According to PBE, A15 Nb3Sb has a volume per atom of 19 Å³ per atom. Experimentally, it has a volume of 18.19 Å³/atom (diffraction).
According to r2SCAN+U+rVV10, potassium manganese chloride (K2Mn5Cl12) in C2/m has a volume per atom of 24 Å³ per atom.
According to r2SCAN+rVV10, GdN3H6 in R-3c has a volume per atom of 9 Å³ per atom.
At the r2SCAN+rVV10 level, strontium nickel phosphide (SrNi2P2) in I4/mmm shows a volume per atom of 17 Å³ per atom.
At the r2SCANh level, ThLa2N3Cl in R3m shows a volume per atom of 20 Å³ per atom.
At the r2SCAN+D3 level, MgHAsO4 in P2/c shows a volume per atom of 8 Å³ per atom.
At the r2SCAN+rVV10 level, LaMoBO6 in P21 shows a volume per atom of 13 Å³ per atom. As measured, LaMoBO6 (P21/c) has a volume of 12.84 Å³/atom (173 K, diffraction).
According to r2SCAN+rVV10, calcium platinum iodide (Ca3PtI4) in P-3m1 has a volume per atom of 35 Å³ per atom.